DFT results

Crystal, Space group, System, Method, Remark, Calculated minimum vertical band gap [eV], observed
MoSe₂, -, two-dimensional (2D) nanosheet, PBEsol, -, 1.559, -
ordered Sn₀.₁₂₅Ge₀.₈₇₅Se, "Cm, no. 8", -, PBE0@PBE, -, 2.070, -
YAl₂N₃, "P3m1, no. 156", -, PBEsol0, -, 4.504, -
Sc3GaN4, Cmmm, on the lattice of Sc3InN4, HSE06, -, 1.694, -
wurtzite AlP, -, +1% strain applied along the [11̄00] axis, WC, -, 2.168, unstrained AlP (F-43m): smallest direct gap = 3.62 eV (experimental value from Madelung's handbook)
Pd3P2S8, P-3m1, +1.5% uniaxial strain along [1-100], HSE06@PBE, -, 2.730, -
gamma-InSe, "R3m, no. 160", -3% strain applied along the [0001] axis, GW (G₀W₀@PBE), doubtful: a single step from semilocal orbitals may not be sound here, 0.417, "unstrained InSe (rhombohedral, R3m): smallest direct gap = 1.35 eV"
rock-salt RbCl, -, -1.5% (001) biaxial strain, GW (G₀W₀@PBE), -, 7.813, "unstrained RbCl (rocksalt, Fm-3m): band gap = 8.2 eV (80 K, direct, Γ15(3/2)-Γ1 interband threshold, optical absorption)"
BiSbSeTe₂, "P2₁/m, no. 11", +0.8% (010) biaxial strain, r²SCAN+D4, -, 0.510, -
zinc-blende AlAs, -, -, WC, -, 1.853, "smallest direct gap = 3.1 eV (0 K, at zone centre)"
ScGaN2, P3m1, on the lattice of InGaN2, GW (G₀W₀@PBE), -, 2.752, -
ordered K₀.₅Rb₀.₅AuO₂, "Amm2, no. 38", -1% (001) biaxial strain, HSE06@PBE, -, 3.726, -
HfZrNi2Sn2, R3m, -2% uniaxial strain along [0001], LDA, -, 0.848, -
GaAl₂N₃, "Cm, no. 8", -, HSE06@PBE, -, 4.500, "GaAl2N3 (alloy, P63mc): band gap = 4.87 eV (film, optical transmittance and reflectance)"
In2GaAlN4, Pm, -1% uniaxial strain along [010], r2SCAN, -, 1.003, -
PbHg₄S₅, "Imm2, no. 44", -, LAK, -, 1.198, -